{"compound": "In₄BAlAs₅P", "space_group": "Cm", "method": "DFT (PBE)", "ρ [g/cm^3]": 4.984, "average nearest-neighbour interatomic distance [Å]": 2.428, "unit-cell parameter a [Å]": 18.26, "unit-cell parameter b [Å]": 4.110, "c [Å]": 8.228, "cell angle beta (conventional cell) [°]": 103.0}
{"compound": "Li₂TaSbO₆", "space_group": "R3̄", "method": "DFT (PBE)", "ρ [g/cm^3]": 6.343, "average nearest-neighbour interatomic distance [Å]": 1.982, "unit-cell parameter a [Å]": 5.214, "c [Å]": 13.77, "average distance from the Sb site to its 6 nearest neighbors [Å]": 2.003}
{"compound": "InGa₂Al₃As₆", "space_group": "Cm", "method": "DFT (PBEsol)", "ρ [g/cm^3]": 4.588, "average nearest-neighbour interatomic distance [Å]": 2.465, "unit-cell parameter a [Å]": 13.46, "unit-cell parameter b [Å]": 4.059, "c [Å]": 11.49, "cell angle beta (conventional cell) [°]": 115.2}
{"compound": "CrFeAs", "space_group": "P6̄2m", "method": "DFT (PBE)", "remark": "not the ground state", "ρ [g/cm^3]": 7.806, "average nearest-neighbour interatomic distance [Å]": 2.391, "unit-cell parameter a [Å]": 6.054, "c [Å]": 3.675, "average distance from the Cr site to its 11 nearest neighbors [Å]": 2.708, "measured": "a = 6.068, c = 3.657 Å (powder)"}
{"compound": "cubic NaGeI₃", "method": "r2SCAN meta-GGA", "ρ [g/cm^3]": 3.968, "average nearest-neighbour interatomic distance [Å]": 3.163, "unit-cell parameter a [Å]": 5.842, "average distance from the Na site to its 12 nearest neighbors [Å]": 4.131}
{"compound": "CuSnO₂", "space_group": "P4/nmm", "method": "r2SCAN+D3(BJ)", "ρ [g/cm^3]": 6.315, "average nearest-neighbour interatomic distance [Å]": 2.006, "unit-cell parameter a [Å]": 3.796, "c [Å]": 7.819, "average distance from the Cu site to its 4 nearest neighbors [Å]": 1.937}
{"compound": "BaLaC12", "space_group": "P4/mmm", "method": "rev-vdW-DF2", "ρ [g/cm^3]": 3.340, "average nearest-neighbour interatomic distance [Å]": 1.566, "unit-cell parameter a [Å]": 4.384, "c [Å]": 10.87, "average distance from the Ba site to its 16 nearest neighbors [Å]": 3.049}
{"compound": "Ru₂NiCo", "space_group": "R3̄m", "method": "DFT (PBEsol)", "ρ [g/cm^3]": 11.09, "average nearest-neighbour interatomic distance [Å]": 2.542, "unit-cell parameter a [Å]": 2.585, "c [Å]": 24.84, "average distance from the Co site to its 12 nearest neighbors [Å]": 2.558}
{"compound": "BaSc₂ZrO₆", "space_group": "P4/mmm", "method": "DFT (PBEsol)", "ρ [g/cm^3]": 5.427, "average nearest-neighbour interatomic distance [Å]": 2.131, "unit-cell parameter a [Å]": 3.953, "c [Å]": 8.115, "average distance from the Sc site to its 6 nearest neighbors [Å]": 2.016}
{"compound": "rock-salt YBi", "space_group": "Fm3̄m", "method": "DFT (PBEsol)", "ρ [g/cm^3]": 8.159, "average nearest-neighbour interatomic distance [Å]": 3.118, "unit-cell parameter a [Å]": 6.236, "average distance from the Y site to its 6 nearest neighbors [Å]": 3.118, "measured": "a = 6.256 Å (NaCl type)"}
{"compound": "KScHf₂O₆", "space_group": "Amm2", "method": "r2SCAN meta-GGA", "ρ [g/cm^3]": 6.544, "average nearest-neighbour interatomic distance [Å]": 2.085, "unit-cell parameter a [Å]": 8.136, "unit-cell parameter b [Å]": 5.659, "c [Å]": 5.919, "average distance from the Hf site to its 6 nearest neighbors [Å]": 2.069}
{"compound": "NbFeP", "space_group": "F4̄3m", "method": "r2SCAN meta-GGA", "ρ [g/cm^3]": 7.071, "average nearest-neighbour interatomic distance [Å]": 2.393, "unit-cell parameter a [Å]": 5.527, "average distance from the P site to its 4 nearest neighbors [Å]": 2.393}